Simulation summary

At the PBEsol+SOC level, L12 Ni3Fe (Pm-3m) shows a density of states within about 0.2 eV of the Fermi level of 0.791 states/eV per atom, a largest spin moment on one atom of 2.855 μB and a largest orbital moment on one atom, in size of 0.056 μB. As measured, it has an ordered moment of 2.97 μB (for Fe, neutron diffraction).
According to PBEsol, cubic Ti3InB (Pm-3m, cubic) has a density of states within about 0.2 eV of the Fermi level of 0.707 states/eV per atom, a shear modulus (Hill average) of 99.48 GPa, a Young's modulus (Hill average) of 239.6 GPa, an elastic constant C11 of 310.7 GPa, an elastic constant C12 of 47.29 GPa and an elastic constant C44 of 82.34 GPa.
According to HSE06, hexagonal ScGaAl (P-6m2, hexagonal) has a density of states within about 0.2 eV of the Fermi level of 0.316 states/eV per atom and a mean Fermi velocity of 6.725 10⁵ m/s.
At the r²SCAN+rVV10 level, tetragonal NbRh2Al3 (P4/mmm, tetragonal) (biaxial ε_∥ = +2%, (001) plane) shows a density of states within about 0.2 eV of the Fermi level of 0.393 states/eV per atom, an energy relative to the unstrained cell of 10.05 meV/atom and a mean in-plane stress, positive in tension of 5.674 GPa.
At the PBEsol level, tetragonal Ag2Cu2Sn (I4mm, tetragonal) (remark: doubtful: it relaxed to a cell whose proportions differ from the given one's by over 8%) shows a density of states within about 0.2 eV of the Fermi level of 0.297 states/eV per atom, an elastic constant C11 of 96.70 GPa, an elastic constant C12 of 129.4 GPa, an elastic constant C13 of 101.4 GPa, an elastic constant C33 of 106.5 GPa and an elastic constant C44 of 37.94 GPa.
At the PBEsol level, orthorhombic TaPd3 (Pmmn, orthorhombic) (using the TaNi3 cell parameters) shows a density of states within about 0.2 eV of the Fermi level of 0.416 states/eV per atom.
According to LDA, trigonal Mg2ZrN2 (P-3m1, trigonal) has a density of states within about 0.2 eV of the Fermi level of 0.243 states/eV per atom.
At the r2SCAN level, orthorhombic MgPd5 (Cmmm, orthorhombic) (pressure: 4.5 GPa) shows a density of states within about 0.2 eV of the Fermi level of 0.933 states/eV per atom.
At the r2SCAN level, tetragonal Hf2RhCu3 (P4mm, tetragonal) (pressure: 16 GPa) shows a density of states within about 0.2 eV of the Fermi level of 0.449 states/eV per atom.
According to r2SCAN, tetragonal TiTa5Pt2 (P-4m2, tetragonal) has a density of states within about 0.2 eV of the Fermi level of 0.708 states/eV per atom.
According to r2SCAN, hR24-tungsten triboride has a density of states within about 0.2 eV of the Fermi level of 0.093 states/eV per atom.
According to LDA, monoclinic Ga3AlN3Sb (Cm, monoclinic) (biaxial ε_∥ = +2.4%, (001) plane) has a density of states within about 0.2 eV of the Fermi level of 0.037 states/eV per atom.